Computed values

crystal	symmetry	case	theory	result	experimental value
Ca2Ni2Al	Immm, orthorhombic	-	LDA	density of states within about 0.2 eV of the Fermi energy 0.519 states/eV per atom	-
PbBiSe2F	P4/nmm, tetragonal	-	r²SCAN	median ħω of optical transitions 2.437 eV	-
Ba2UCoO6	Fm-3m	-	r²SCAN	cell volume per atom 14.5 Å³ per atom	-
ordered Cs0.5Rb0.5F2	I41/amd, tetragonal	-	PBEsol	cell volume per atom 18.8 Å³ per atom	-
hexagonal Li3Sb	-	(0001) biaxial strain, ε = +1.2%	LDA	cell volume per atom 18.8 Å³ per atom	unstrained Li3Sb (P63/mmc): volume 19.88 Å³/atom (diffraction)
Rb3AgNa2Li2Te4	Fmm2	-	PBEsol	hole conductivity effective mass (directional harmonic mean) 0.582 m0	-
Ti2CoNiSi2	R3m, rhombohedral	(0001) biaxial strain, ε = +3%	r²SCAN+rVV10	computed band gap 0.00 eV	-
ordered Mg0.25Cd0.25Zn0.5Te	P3m1, trigonal	-	TASK	hole conductivity effective mass (directional harmonic mean) 0.379 m0	-
ordered Mg0.75Zn0.25Se0.5Te0.5	Pmm2, orthorhombic	-	r²SCAN+SOC	cell volume per atom 28.8 Å³ per atom	-
ZrTi2Se6	C2/m, monoclinic	-	r²SCAN+D3(BJ)	minimum first-shell coordination distance d_min of Se 2.530 Å; longest Se bond length in the first coordination shell 2.674 Å	-
S	Pnnm, orthorhombic	+3% (001) biaxial strain, out-of-plane dimension fixed	GW (G0W0 from r²SCAN)	computed minimum direct band gap 4.077 eV	-
La3CuZrS7	P63	-1.2% biaxial strain in the (10-10) plane	HISS	computed band gap 3.19 eV	-
AgGa6Sn	P4/mmm, tetragonal	-	r²SCAN	cell parameter a 4.337 Å; unit-cell parameter c 8.091 Å; crystal density 7.036 g/cm3; average nearest-neighbor distance ⟨dNN⟩ 2.919 Å	-
TiPt2S5Se	Cm, monoclinic	+1.5% axial strain along [100] at fixed cross-section	rev-vdW-DF2	total energy per atom referenced to zero strain 0.421 meV per atom; uniaxial stress (+ tensile, − compressive) 0.635 GPa	-
ordered PbMg0.5Zn0.5S2	Pmm2, orthorhombic	-	TASK	hole conductivity effective mass (directional harmonic mean) 0.453 m0	-
LaFBr2	R3m, rhombohedral	-	vdW-DF-cx	computed minimum direct band gap 3.605 eV	-
ordered LaNiSn0.5Si0.5As	P4mm, tetragonal	(001) biaxial strain, ε = +1%	PBEsol	density of states within about 0.2 eV of the Fermi energy 0.637 states/eV per atom; total energy per atom referenced to zero strain 1.927 meV per atom; direction-averaged in-plane stress σip (positive for tension) 1.472 GPa	-
ordered Zr4CuAs0.5P0.5	P4/m, tetragonal	at a pressure of 5 GPa	r²SCAN	cell volume per atom 18.5 Å³ per atom	-
Sn2Cd3SeTe4	I4mm, tetragonal	-	r²SCAN-L	density of states within about 0.2 eV of the Fermi energy 0.178 states/eV per atom	-
Al5PAs4	R-3m	+3.6% uniaxial strain along [0001]	MVS	density of states within about 0.2 eV of the Fermi energy 0.252 states/eV per atom	-
SiTe	Cmc21, orthorhombic	initialized in the P21 phase	BEEF-vdW	computed band gap 0.35 eV	SiTe (amorphous): optical gap 1.24 eV (mobility edge to mobility edge transition, pump-probe reflectivity)
NbW4Mo2	Cm	+3% biaxial strain in the (001) plane	r²SCAN	longest W bond length in the first coordination shell 3.305 Å; strain component in the direction normal to (001) -2.343 %	-
ordered NaAuSe0.5S2.5	C2, monoclinic	-	revM11	computed minimum direct band gap 7.503 eV	-
TaAsSe	Immm, orthorhombic	-	PET-MAD-S 1.6 (machine-learned potential)	bulk modulus K 101 GPa	-